First-principles data

According to hybrid DFT (HSE06), the Fe-Co-Pb compound FeCo2Pb (space group Fm-3m, no. 225) has a volume per atom of 14.4 Å³ per atom.
According to DFT (LDA), Hg2CuTi-type CoGeTi2 has a volume per atom of 13.2 Å³ per atom.
According to PET-OMat-S+D3(BJ) (machine-learned potential), tellurium disulfide (space group P-3m1, no. 164) has a volume per atom of 23.9 Å³ per atom.
At the MS-B86bl level, the Mn-Ir-Rh-Sn compound MnIrRhSn (space group Pmmm, no. 47) (remark: not the ground state) shows a volume per atom of 15.3 Å³ per atom.
At the N12 level, vanadium niobium phosphide (VNbP2) (space group Pmc21, no. 26) shows a volume per atom of 13.9 Å³ per atom.
At the PET-MAD-S 1.6 (machine-learned potential) level, Bi2In3P (space group P3m1, no. 156) shows a volume per atom of 33.9 Å³ per atom.
According to DFT (PBEsol), B2 CoFe (space group Pm-3m) has a volume per atom of 11.1 Å³ per atom. Experiment gives it a volume of 11.66 Å³/atom (diffraction).
At the hybrid DFT (HSE06) level, ordered Pb2MgS1.5Se1.5 (space group C2/m, no. 12) shows a volume per atom of 25.1 Å³ per atom.
At the PET-OMAD-S (machine-learned potential) level, Hf4Ge3C (space group Pm-3m) shows a volume per atom of 17.6 Å³ per atom.
According to PET-OMAD-S (machine-learned potential), the Nb-In-Pb compound NbInPb (space group Cmcm, no. 63) has a volume per atom of 21.6 Å³ per atom.
At the PET-OMat-S (machine-learned potential) level, tungsten gallium silicide (W2GaSi3) (space group P4mm, no. 99) shows a volume per atom of 14.1 Å³ per atom.
According to DFT (PBEsol), barium platinum sulfide (BaPtS) (space group P63/mmc, no. 194) has a volume per atom of 22.9 Å³ per atom.
According to DFT (r2SCAN), AgInC4N4 (space group P-43m) has a volume per atom of 26.2 Å³ per atom.
According to OFR2, Al4P3As (space group R3m) (-1.5% biaxial strain in the (0001) plane) has a volume per atom of 20.5 Å³ per atom.
At the HISS level, ordered Mg0.4Cd0.2Zn0.4O (space group I-4m2, no. 119) shows a volume per atom of 12.5 Å³ per atom.
At the r2SCAN+D3(BJ)-ATM level, Zr2Ta2SiGe (space group Cmcm) shows a volume per atom of 18.2 Å³ per atom.